DFT results

Calculations on Ge3Si2C in P3m1 (at 2 GPa) with PBEsol yield a volume of 17.8 Å³/atom.

With PET-OMat-S (machine-learned potential), we obtain for Fe2 Ga1 Mn4 Sn1 in #47 a volume of 13.0 Å³/atom.

With MEAM (force field), we obtain for Co1 Fe14 Mn1 in #65 (+1% strain applied along the [100] axis) a volume of 11.8 Å³/atom.

With PET-OMat-S (machine-learned potential), we obtain for Pb1 Zr2 in #140 a volume of 24.0 Å³/atom.

Calculations on h-W2N3 with rVV10 yield a volume of 11.5 Å³/atom.

Calculations on Pb1 S6 Sr5 in #162 with HSE06 yield a volume of 27.7 Å³/atom.

Calculations on La2Ni2O7 in Fd-3m with HSE06 yield a volume of 11.9 Å³/atom.

Calculations on Ba1 Hf1 Na1 Nb1 O6 in #216 with r2SCAN yield a volume of 13.4 Å³/atom.

With GFN1-xTB (tight binding), we obtain for As1 B4 N1 P2 in #156 (under an applied pressure of 7.5 GPa) a volume of 10.4 Å³/atom.

With r2SCAN, we obtain for Co3 Ge3 Ni1 Si1 in #146 (-1.6% equibiaxial strain in (10-10)) a volume of 11.5 Å³/atom.

Calculations on AgCdSbS4 in I-4 with LDA yield a volume of 24.1 Å³/atom.

Calculations on Cd1 Ga1 P1 Se1 in #160 with PET-OMat-S (machine-learned potential) yield a volume of 24.8 Å³/atom.

With optB88-vdW, we obtain for C4 Cl6 Ge2 O4 Ru1 in #14 (under an applied pressure of 1 GPa) a volume of 20.1 Å³/atom. In experiments on C4 Cl6 Ge2 O4 Ru1 (P21/c) at ambient pressure, the volume is 22.58 Å³/atom (diffraction).

Calculations on Al1 Fe1 H6 Na1 in #149 with HSE06 yield a volume of 9.0 Å³/atom.

With PBEsol, we obtain for Ge3 Hf2 Pd2 Si1 in #38 a volume of 16.8 Å³/atom.

Calculations on Ge1 Ni2 O4 in #227 (-3% strain applied along the [110] axis) with r2SCAN yield a volume of 9.8 Å³/atom.

Calculations on Ag2 Co1 Cu1 In2 in #156 with PET-OMat-S (machine-learned potential) yield a volume of 17.0 Å³/atom.

Calculations on Nb1 Ru2 Ta3 in #2 with r2SCAN yield a volume of 16.5 Å³/atom.

With PBEsol, we obtain for rock-salt NiO (AFM, alternating (111) planes) a volume of 8.7 Å³/atom. In experiments on NiO (Fm-3m), the volume is 9.08 Å³/atom (diffraction).

With PET-OMAD-S (machine-learned potential), we obtain for SrAuO2 in C2/m (-0.5% uniaxial strain along [010]) a volume of 15.4 Å³/atom.

With SCAN, we obtain for Ag5 Pd4 in #12 a volume of 16.0 Å³/atom.

With PET-OMat-S (machine-learned potential), we obtain for Mn3 Sn2 in #62 (-0.75% equibiaxial strain in (001)) a volume of 17.1 Å³/atom.

Calculations on Cs1 F6 Tc1 in #166 with PBEsol (remark: doubtful: two programs disagree under PBEsol) yield a volume of 18.1 Å³/atom.

With r2SCAN, we obtain for Fe1 Mn3 Pd4 in #123 (remark: not the ground state) a volume of 14.7 Å³/atom.

Calculations on Y2AsSb in P3m1 (at 3 GPa) with r2SCAN yield a volume of 26.6 Å³/atom.

Calculations on KNbO3 in Amm2 (at 2.5 GPa) with vdW-DF2 yield a volume of 13.7 Å³/atom. As measured, KNbO3 (Amm2) at ambient pressure has a volume of 12.94 Å³/atom (diffraction).

With r2SCAN, we obtain for Hg1 Ta3 in #223 a volume of 18.4 Å³/atom.

Calculations on Ag1 Au1 In1 Ni1 in #156 with HSE06 yield a volume of 17.1 Å³/atom.

With rVV10, we obtain for C20H24N4O10 in #2 (remark: doubtful: the cell isn't fully relaxed) a volume of 9.1 Å³/atom. Experiment gives it a volume of 9.40 Å³/atom (90 K, diffraction).

Calculations on Ni2 Rh4 Ta1 W1 in #38 with PBEsol yield a volume of 13.3 Å³/atom.

Calculations on Br2 Ni1 O2 Sr2 in #139 (AFM, alternating (101) planes) with rev-vdW-DF2 yield a volume of 19.6 Å³/atom.

With r2SCAN, we obtain for Ni1 Pt3 Te4 in #69 a volume of 25.8 Å³/atom.